{"compound": "Mo2FeGaN", "space_group": "P4/mmm, #123", "method": "PET-OMat-S (machine-learned potential)", "C44 [GPa]": 95.03, "Poisson's ratio (Voigt–Reuss–Hill average)": 0.292, "longitudinal sound velocity v_l (polycrystalline) [km/s]": 6.343, "speed of sound (shear waves, polycrystal) [km/s]": 3.438, "Debye temperature derived from elastic moduli [K]": 488.4}
{"compound": "TlInF6", "space_group": "R-3, #148", "system": "on the lattice of TlGaF6", "method": "DFT-PBEsol", "C33 [GPa]": 62.64, "C44 [GPa]": 35.16, "Poisson's ratio (Voigt–Reuss–Hill average)": 0.347, "longitudinal sound velocity v_l (polycrystalline) [km/s]": 3.327, "speed of sound (shear waves, polycrystal) [km/s]": 1.609, "Debye temperature derived from elastic moduli [K]": 225.8}
{"compound": "Fe5CoNi2", "space_group": "I4/mmm, #139", "method": "MEAM (force field)", "incompressibility [GPa]": 187}
{"compound": "LaMnSiN", "space_group": "P4/nmm, #129", "system": "spins ferromagnetic", "method": "DFT-PBEsol", "ΔH_f [eV/atom]": -1.00}
{"compound": "Nb2V3Ru3", "space_group": "Cmmm, #65", "method": "WC", "DOS near E_F (about ±0.2 eV) [states/eV per atom]": 0.880}
{"compound": "LaMnSi2", "space_group": "Cmcm, #63", "method": "DFT-r2SCAN", "remark": "doubtful: the cell isn't fully relaxed", "mean atomic volume [Å³ per atom]": 18.7, "expt.": "volume = 18.86 Å³/atom (293 K, diffraction)"}
{"compound": "Sc3Ru2Ga", "space_group": "P4/mmm, #123", "system": "+1% biaxial strain in the (001) plane", "method": "DFT-HSE06", "DOS near E_F (about ±0.2 eV) [states/eV per atom]": 0.353, "elastic strain energy [meV atom⁻¹]": 2.763, "mean biaxial stress (tension positive) [GPa]": 2.380}
{"compound": "carbon diselenide (CSe2)", "space_group": "P4_2/mnm, #136", "method": "HSE06+BSE", "binding energy E_b of the lowest-energy direct exciton [eV]": 2.207, "spectral position of the lowest-energy bright exciton [eV]": 2.604}
{"compound": "C10H22Cl4Se2Sn", "space_group": "C2/c, #15", "method": "r2SCAN+D3(BJ)", "remark": "doubtful", "direction-averaged hole mass m_h (harmonic mean) [mₑ]": 8.685}
{"compound": "ordered Cd0.75Hg0.25S", "space_group": "Amm2, #38", "system": "+1.5% biaxial strain in the (010) plane, other dimensions held", "method": "DFT (LDA)", "CBM effective mass [mₑ]": 0.09}
{"compound": "TiAl2", "space_group": "I41/amd", "system": "at 5 GPa", "method": "DFT-r2SCAN", "a-axis lattice constant [Å]": 3.896, "length of lattice vector c [Å]": 23.85, "ρ [g/cc]": 3.736, "mean nearest-neighbour distance [Å]": 2.694, "shortest bond length from Ti to its first coordination sphere [Å]": 2.695, "longest Ti–neighbour distance in the first coordination sphere [Å]": 2.966, "expt.": "TiAl2 (HfGa2 type, I41/amd) at ambient pressure: a = 3.976, c = 24.36 Å; TiAl2 (I41/amd) at ambient pressure: density = 3.512 g/cm³ (X-ray density)"}
{"compound": "Mn2CoSi3", "space_group": "Cmmm, #65", "system": "+1.5% uniaxial strain along [100]", "method": "DFT-r2SCAN", "largest local magnetic moment (spin contribution) [μB]": 2.222, "uniaxial stress (tension positive) [GPa]": 3.933}
{"compound": "Y3GaO6", "space_group": "Cmc2_1, #36", "system": "at 5 GPa", "method": "DFT-PBEsol", "median energy of optical transitions [eV]": 9.148}
{"compound": "C4H9NO2Se", "space_group": "P-1", "system": "-1% uniaxial strain along [010]", "method": "DD-r2SCANH", "theoretical bandgap energy [eV]": 6.83}
{"compound": "BaLi4Bi2", "space_group": "R-3m, #166", "method": "SCAN+rVV10", "CBM effective mass [mₑ]": 0.36}
{"compound": "MnNF", "space_group": "Pmn21", "method": "DFT-r2SCAN", "longest N–neighbour distance in the first coordination sphere [Å]": 1.832}
{"compound": "C4H9N7", "space_group": "P2_1/m, #11", "system": "at 8 GPa", "method": "HSEsol", "theoretical bandgap energy [eV]": 5.65}
{"compound": "FeCo5Al4", "space_group": "P4/mmm, #123", "system": "at 5 GPa", "method": "DFT-r2SCAN", "DOS near E_F (about ±0.2 eV) [states/eV per atom]": 0.276, "spin polarisation in the vicinity of the Fermi level [%]": 38.91, "largest local magnetic moment (spin contribution) [μB]": 2.959}
{"compound": "elemental sulfur (S)", "space_group": "C2/c, #15", "system": "at 3 GPa", "method": "HSE06+D3", "longest S–neighbour distance in the first coordination sphere [Å]": 2.125, "(V − V_0)/V_0 [%]": -20.17}
{"compound": "CoAu3Sn4", "space_group": "P-3m1, #164", "method": "DFT-HSE06", "C33 [GPa]": 166.8, "C44 [GPa]": 43.44, "Poisson's ratio (Voigt–Reuss–Hill average)": 0.353, "longitudinal sound velocity v_l (polycrystalline) [km/s]": 3.581, "speed of sound (shear waves, polycrystal) [km/s]": 1.707, "Debye temperature derived from elastic moduli [K]": 207.6}
{"compound": "CdHgZn2S4", "space_group": "Ama2, #40", "method": "DFT-r2SCAN", "mean atomic volume [Å³ per atom]": 22.5}
{"compound": "MoMn3Te4", "space_group": "P-43m, #215", "method": "DFT-r2SCAN", "remark": "doubtful", "ΔH_f [eV/atom]": -0.35}
{"compound": "V2Al", "space_group": "I4/mcm, #140", "method": "PET-OMat-S (machine-learned potential)", "frequency of the lowest Γ-point optical mode (negative values denote imaginary frequencies) [1/cm]": 58.77}
{"compound": "SiGe3N4O2", "space_group": "P1", "method": "DFT-PBEsol", "CBM effective mass [mₑ]": 0.37}
{"compound": "AgNaIn2S4", "space_group": "I-42m, #121", "method": "evGW@r2SCAN", "theoretical bandgap energy [eV]": 2.42}
{"compound": "L12 TiPd3", "method": "DFT-HSE06", "remark": "doubtful: the average over energy may be far from the value at the Fermi level itself, and can even change the other way", "DOS near E_F (about ±0.4 eV) [states/eV per atom]": 0.529}
{"compound": "HfPt2S2Se4", "space_group": "Cm, #8", "method": "r2SCAN+D3(BJ)", "CBM effective mass [mₑ]": 0.43}
{"compound": "LiAuZn2Ge", "space_group": "I4mm", "method": "PET-OMat-S (machine-learned potential)", "mean atomic volume [Å³ per atom]": 18.0}
{"compound": "Co8Ga", "space_group": "I4/mmm", "method": "GAM", "theoretical bandgap energy [eV]": 0.00}
{"compound": "cesium monoantimonide (CsSb)", "space_group": "P2_1/c, #14", "method": "DFT-r2SCAN", "mean atomic volume [Å³ per atom]": 48.0, "expt.": "CsSb (P212121): volume = 46.16 Å³/atom (diffraction)"}
{"compound": "Hf2Ir2Co2InAl", "space_group": "P-4m2", "method": "PBEsol+DMFT", "max. long-lived d moment (PM state) [μB]": 0.723, "max. instantaneous d moment [μB]": 1.520, "quasiparticle mass enhancement": 2.298}
{"compound": "gray tin (elemental tin)", "method": "PET-OMat-S (machine-learned potential)", "incompressibility [GPa]": 34, "expt.": "bulk modulus = 42.5 GPa (semiconducting form)"}